formula	space group	case	method	remark	result	lab value
trigonal AsBrCoMn	P3m1, trigonal	at 4 GPa	DFT (PBEsol)	-	DOS within ~0.2 eV of EF 0.690 states/eV per atom; Fermi velocity averaged over the Fermi surface 2.343 10⁵ m/s; spin polarization P close to the Fermi level -22.24 %; maximum site-projected spin moment 2.804 Bohr magnetons	-
beta-LiAl	Fd-3m	+3% uniaxial strain along [001]	DFT (PBE)	-	density ρ 1.740 g cm⁻³; average distance from each atom to its closest neighbor 2.761 angstrom; minimum first-shell distance around Li 2.761 angstrom; longest Li bond length in the first coordination shell 2.761 angstrom; strain averaged over the two transverse directions -1.021 %	unstrained LiAl (δ, cubic, Fd-3m): density = 1.725 g/cm³
rhombohedral ordered Hg0.5Zn0.5Se	R3m, rhombohedral	+1% biaxial strain in the (0001) plane	PET-OMat-S (machine-learned potential)	-	elastic strain energy 1.475 meV/atom; avg. in-plane stress (+ = tension) 0.863 GPa	-
Si2N2O	Cmc21	+2.4% uniaxial strain along [100]	HSE06@PBE	-	calculated VBM–CBM gap 6.36 eV	-
hexagonal PtSi	P6_3mc, hexagonal	-	DFT (PBE)	doubtful: it includes the strain energy of another functional's geometry	enthalpy of formation -0.35 eV per atom	PtSi (Pnma): formation enthalpy = -120 kJ/mol (298.15 K)
MoS2	-	sheet, +3% uniaxial strain along a shortest lattice vector, other dimensions held	PW91	without LO-TO splitting	ω_max(Γ) 449 1/cm	-
cubic BaTiO3	Pm-3m	-3% biaxial strain in the (001) plane	DFT (PBE)	-	elastic strain energy 25.76 meV/atom; avg. in-plane stress (+ = tension) -10.90 GPa	-
monoclinic Se5Te	C2, monoclinic	-	DFT (PBEsol)	doubtful: it includes the strain energy of another functional's geometry	enthalpy of formation 0.00 eV per atom	-
cubic AuPt3	Pm-3m, cubic	-	DFT (PBEsol)	-	elastic constant C44 82.36 GPa; Poisson's ratio (Hill) 0.386; isotropic aggregate VP 4.044 km s⁻¹; polycrystalline transverse sound velocity 1.744 km s⁻¹; ΘD (elastic) 235.4 K	-
alpha-N4Si3	-	+3% biaxial strain in the (0001) plane	PET-OMAD-S+D3(BJ) (machine-learned potential)	-	V/N 10.9 Å^3/atom	unstrained N4Si3 (P31c): volume = 10.49 Å³/atom (diffraction)
CuPt-ordered GaAs0.5Sb0.5	-	-	DFT (PBEsol)	-	length of lattice vector a 4.166 angstrom; c 20.43 angstrom; density ρ 5.452 g cm⁻³; average distance from each atom to its closest neighbor 2.503 angstrom	-
rhombohedral ordered AlAs0.5Sb0.5	R3m, rhombohedral	-	DFT (PBE)	doubtful: it includes the strain energy of another functional's geometry	enthalpy of formation -0.29 eV per atom	-
ZnS	P3m1	-3.6% biaxial strain in the (0001) plane	HSE06@PBE	-	calculated direct gap Eg,dir 3.340 eV	unstrained ZnS (sphalerite, F-43m): band gap = 3.54 eV (298 K)
NiCuSi2	Pmn21	-	PET-OMat-S (machine-learned potential)	-	lowest ω_opt(Γ) (< 0 if imaginary) 111.9 1/cm	-
rhombohedral ordered MgS0.5Se0.5	R-3m, rhombohedral	-	DFT (PBE)	-	V/N 19.3 Å^3/atom	-
rhombohedral B3Ga4Sb7	R3m, rhombohedral	-	DFT (PBEsol)	-	V/N 23.7 Å^3/atom	-
trigonal ordered Ge0.625Si0.375	P3m1, trigonal	-	r2SCAN meta-GGA	-	calculated VBM–CBM gap 0.44 eV	-
PbHgSTe	Pmm2	-	r2SCAN meta-GGA	-	enthalpy of formation -0.28 eV per atom	-
LiInO2	I41/amd	at 10 GPa	DFT (PBEsol)	-	average electron effective mass 0.32 m_0	-
trigonal Pt3SSe7Sn	P3m1, trigonal	+2.4% biaxial strain in the (0001) plane, other dimensions held	r2SCAN+rVV10	-	DOS within ~0.4 eV of EF 0.174 states/eV per atom	-
trigonal Se4SnTi	P-3m1, trigonal	+1.5% biaxial strain in the (0001) plane, other dimensions held	PBE+rVV10L	doubtful	DOS within ~0.2 eV of EF 0.211 states/eV per atom	-
Hf2CoRu2Si4	Imm2	-	DFT (PBE)	-	V/N 15.8 Å^3/atom	-
rhombohedral ordered Cd0.5Hg0.5S0.75Se0.25	R3m, rhombohedral	-	Stillinger-Weber (force field)	-	V/N 25.7 Å^3/atom	-
pseudocubic CdIn2Se4	-	-0.5% biaxial strain in the (001) plane	WC	-	calculated VBM–CBM gap 0.81 eV	unstrained CdIn2Se4 (P-42m): band gap = 1.55 eV (photocurrent spectral response in a photoelectrochemical cell)
monoclinic ordered Mg0.5Cd0.25Hg0.25Te	Cm, monoclinic	-	GLLB-SC	-	calculated VBM–CBM gap 1.79 eV	-
CoSbS	P213	-2.4% biaxial strain in the (001) plane	DFT (PBEsol)	-	lowest ω_opt(Γ) (< 0 if imaginary) 116.3 1/cm	-
Hg2PCl	R3m	-	PET-MAD-S 1.6 (machine-learned potential)	-	lowest ω_opt(Γ) (< 0 if imaginary) -29.84 1/cm	-
SiGa	F-43m	-	PW91	doubtful: it includes the strain energy of another functional's geometry	energy difference ΔE with respect to the I-4m2 phase 11.72 meV/atom	-
ZnSO4	F-43m	at 3 GPa	DFT (PBEsol)	-	V/N 19.0 Å^3/atom	ZnSO4 (Pnma) at ambient pressure: volume = 11.55 Å³/atom (diffraction)
orthorhombic BGa2P3	Imm2, orthorhombic	+3% biaxial strain in the (001) plane	DFT (PBEsol)	-	length of lattice vector a 3.696 angstrom; b lattice parameter 11.18 angstrom; c 5.081 angstrom; density ρ 3.848 g cm⁻³; average distance from each atom to its closest neighbor 2.127 angstrom; minimum first-shell distance around Ga 2.334 angstrom	-
orthorhombic IrO4W	Pmmm, orthorhombic	-	MACE-MPA-0 (machine-learned potential)	doubtful: it relaxed to a cell whose proportions differ from the given one's by over 8%	isotropic shear modulus μ (Hill approximation) 48.61 GPa; Young's modulus E in the Hill approximation 135.4 GPa	-
C	-	sheet, +2.4% biaxial strain in its plane	DFT (PBE)	-	elastic strain energy 36.94 meV/atom; avg. in-plane σ2D (tension > 0) 8.861 N/m	-